At the DFT-PBEsol level, Al3P2As (space group P3m1) shows a volume of 21.2 Å³/atom. According to PET-OMat-S (machine-learned potential), PdRuGeSi (space group Pmn21) has a volume of 14.9 Å³/atom. At the MACE-MPA-0 (machine-learned potential) level, Hf3Ru3BiAs2 (space group P3) (biaxial ε∥ = +1.5%, (0001) plane) shows a volume of 17.8 Å³/atom. According to DFT (LDA), PbZnSeTe (space group R3m) has a volume of 31.8 Å³/atom. At the SevenNet-0 (machine-learned potential) level, PtPd2NiSi4 (space group Pm) (-2% biaxial strain in the (010) plane) shows a volume of 14.5 Å³/atom. At the DFT-PBEsol level, K2HgO2 (space group I4/mmm) (-2% biaxial strain in the (110) plane) shows a volume of 20.3 Å³/atom. Experiment gives unstrained K2HgO2 (I4/mmm) a volume of 21.47 Å³/atom (diffraction). At the PW91 level, TaN (space group P-62m) shows a volume of 11.5 Å³/atom. Experiment gives it a volume of 11.34 Å³/atom (diffraction). According to DFT-PBEsol, Pb5C4Ge (space group R3m) has a volume of 20.7 Å³/atom. According to DFT-PBE, hexagonal diamond tin (space group P6_3/mmc) has a volume of 37.3 Å³/atom. When Sn (I41/amd) is measured, the volume is 27.05 Å³/atom (diffraction). According to PET-OMat-S (machine-learned potential), MgNi2O3 (space group P-3m1) (biaxial ε∥ = -2%, (0001) plane) has a volume of 9.2 Å³/atom. According to CHGNet 0.3.0+D3(BJ) (machine-learned potential), SrHfO3 (space group P4/mbm) (+1.5% uniaxial strain along [110]) has a volume of 13.8 Å³/atom. At the MACE-MPA-0 (machine-learned potential) level, Ti3Si (space group P42/n) shows a volume of 16.2 Å³/atom. According to PET-MAD-S 1.6 (machine-learned potential), AlCu (space group R-3m) has a volume of 13.4 Å³/atom. Measurements on AlCu (C2/m) find a volume of 14.03 Å³/atom (diffraction). According to DFT-PBE, zircon (ZrSiO4) (biaxial ε∥ = +3%, (100) plane) has a volume of 11.7 Å³/atom. In the lab, unstrained ZrSiO4 (I41/amd) shows a volume of 10.88 Å³/atom (diffraction). At the DFT (LDA) level, InSc2AlO6 (space group R3) (biaxial ε∥ = +1.5%, (0001) plane) shows a volume of 10.8 Å³/atom. According to PET-OMat-S (machine-learned potential), rutile SnO2 (space group P42/mnm) has a volume of 12.6 Å³/atom. In the lab, SnO2 (P42/mnm) shows a volume of 11.92 Å³/atom (diffraction). At the DFT-PBEsol level, HAlSe2 (space group Pnma) shows a volume of 19.3 Å³/atom. According to MACE-MPA-0 (machine-learned potential), copper aluminum oxide (space group P3m1) has a volume of 11.7 Å³/atom. Experiment gives CuAlO2 (R-3m) a volume of 10.04 Å³/atom (diffraction). At the DFT-PBEsol level, beta-silicon nitride (at p = 15 GPa) shows a volume of 9.9 Å³/atom. In experiments on Si3N4 (P63/m) at ambient pressure, the volume is 10.40 Å³/atom (295 K, diffraction). At the MS2 level, cubic lead zirconate shows a volume of 14.2 Å³/atom. In experiments on PbZrO3 (Pbam), the volume is 14.27 Å³/atom (100 K, diffraction). At the DFT-PBEsol level, FeMn3Zn4 (space group P4/mmm) (+1% biaxial strain in the (001) plane) shows a volume of 12.6 Å³/atom. At the PET-OMat-S (machine-learned potential) level, NiV2O6 (space group P-1) shows a volume of 11.4 Å³/atom. As measured, NiV2O6 (P-1) has a volume of 10.88 Å³/atom (diffraction). At the DFT-PBEsol level, chalcopyrite zinc silicon arsenide (biaxial ε∥ = -2%, (001) plane) shows a volume of 20.9 Å³/atom. At the MACE-MPA-0 (machine-learned potential) level, Sc3BiO6 (space group R3) shows a volume of 13.1 Å³/atom.